tetragonal Cu3VO4 (copper(I) vanadate) (I-42m, no. 121); HSE; calculated energy gap 1.82 eV [observed: optical gap = 1.17 eV (roughly, at an unstated temperature, by diffuse reflectance, on a powder)]